Compound & Symmetry & System & Functional & Volume [Å³/atom] & lab value \\
\hline
BiSc$_{3}$SeTe$_{5}$ & No. 8 & +2% equibiaxial strain in (100) & r²SCAN+rVV10 & 31 & - \\
face-centered cubic Pd & - & +1.5% equibiaxial strain in (111) & PET-MAD-S 1.6 (machine-learned potential) & 15 & unstrained Pd (Fm-3m): volume 14.71 Å³/atom (diffraction) \\
Cu2Ga2SeTe3 & C2 & -3.6% biaxial strain in the (001) plane & HSE06 & 25 & - \\
ScInN$_{2}$ (scandium indium nitride) & No. 160 & - & LDA & 15 & - \\
CsAg$_{2}$Cl$_{3}$ (cesium silver chloride) & No. 71 & - & GAM & 31 & - \\
Ge$_{5}$SSe$_{3}$Te & No. 160 & +0.5% equibiaxial strain in (0001) & HSEsol & 23 & - \\
NaRbTeCl$_{6}$ & No. 149 & uniaxial strain ∥ [1$\bar{1}$00]: -3.6% & PBEsol & 33 & - \\
Sc$_{2}$GaAlN$_{4}$ (scandium gallium aluminum nitride) & No. 123 & external pressure of 4.5 GPa & HSE06 & 10 & - \\